Simulation summary

DFT (r2SCAN) run on SnMn4Se2Te3 in I-4m2 finished: cell volume per atom = 32 Å^3/atom
DFT-PBEsol run on KLaSb in Imm2, orthorhombic, under 6 GPa finished: cell volume per atom = 30 Å^3/atom
PET-OMAD-S+D3(BJ) (machine-learned potential) run on GaAl5P4As2 in Cm, +2% biaxial strain in the (001) plane finished: cell volume per atom = 21 Å^3/atom
SCAN+rVV10 run on L10 iron platinum finished: cell volume per atom = 13 Å^3/atom [expt.: volume = 13.80 Å³/atom (diffraction)]
SevenNet-0 (machine-learned potential) run on Pb2LiCuS2F2 in P-4m2 finished: cell volume per atom = 17 Å^3/atom
r2SCAN+D3(BJ) run on NbTaS2Se2 in C2/m finished: cell volume per atom = 21 Å^3/atom
hybrid DFT (HSE06) run on CaCu₂Se₂ in P3̄m1, trigonal finished: cell volume per atom = 20 Å^3/atom
DFT-PBEsol run on lutetium orthotantalate in Cmc2₁, orthorhombic finished: cell volume per atom = 13 Å^3/atom [expt.: LuTaO4 (P2/c): volume = 11.92 Å³/atom (diffraction)]
r2SCAN+rVV10 run on RuCu11 in C2/m finished: cell volume per atom = 12 Å^3/atom
DFT-PBEsol run on Cu₂NiSn in P4/mmm, tetragonal, uniaxially strained by -4.5% along [110] finished: cell volume per atom = 13 Å^3/atom [expt.: unstrained Cu2NiSn (Fm-3m): volume = 13.26 Å³/atom (diffraction)]
PET-OMAD-S+D3(BJ) (machine-learned potential) run on C₉H₁₁ClN₂O in P1̄, triclinic, under 2 GPa finished: cell volume per atom = 8 Å^3/atom [expt.: C9H11ClN2O (P-1) at ambient pressure: volume = 10.41 Å³/atom (293 K, diffraction)]
hybrid DFT (HSE06) run on BeHgSe₅Zn₃ in C2, monoclinic, Imm2 chemical order, 40% hetero-pairs finished: cell volume per atom = 23 Å^3/atom
DFT (LDA) run on ordered Mg₀.₅Zn₀.₅O in I4̄2d, tetragonal, -0.75% (001) biaxial strain finished: cell volume per atom = 12 Å^3/atom
hybrid DFT (HSE06) run on Cu3Au-type Pt₃V finished: cell volume per atom = 15 Å^3/atom [expt.: volume = 14.59 Å³/atom (diffraction)]
PET-OMat-S (machine-learned potential) run on Al₄Cr₃Fe in P4/mmm, tetragonal (remark: not the ground state) finished: cell volume per atom = 13 Å^3/atom
DFT-PBEsol run on Fe₂InO₆Ta in R3, rhombohedral finished: cell volume per atom = 11 Å^3/atom
DFT (r2SCAN) run on ordered Hg₀.₅Cd₀.₅S₀.₇₅Se₀.₂₅ in P4/mmm, tetragonal finished: cell volume per atom = 21 Å^3/atom
DFT-PBEsol run on GeO₄Sc₂ in R3̄m, rhombohedral, under 1.5 GPa finished: cell volume per atom = 13 Å^3/atom
DFT (r2SCAN) run on ordered Sn₀.₅Ge₀.₅Pb₂ in P3̄m1, trigonal, under 3 GPa finished: cell volume per atom = 35 Å^3/atom
rVV10 run on C28H22O2S4 in P21/c, at 1.5 GPa finished: cell volume per atom = 10 Å^3/atom [expt.: C28H22O2S4 (P21/c) at ambient pressure: volume = 10.96 Å³/atom (173 K, diffraction)]
MACE-MPA-0 (machine-learned potential) run on CoAuPd4Sn6 in P-3m1 finished: cell volume per atom = 21 Å^3/atom
DFT (r2SCAN) run on As₂BaGeO₈ in C2/m, monoclinic, +0.8% (001) biaxial strain finished: cell volume per atom = 14 Å^3/atom
hybrid DFT (HSE06) run on Mg2TiSiN4 in Pmn21, +1.5% biaxial strain in the (001) plane finished: cell volume per atom = 12 Å^3/atom
DFT-PBEsol run on Ga₃NP₂ in P3m1, trigonal finished: cell volume per atom = 17 Å^3/atom